How well do first-principles methods describe ErFe6Sn6 (Cmcm)?

### Volume
| source | value | notes |
|---|---|---|
| r2SCAN | 17.4 Å³/atom | calculated |
| experiment | 17.15 Å³/atom | diffraction |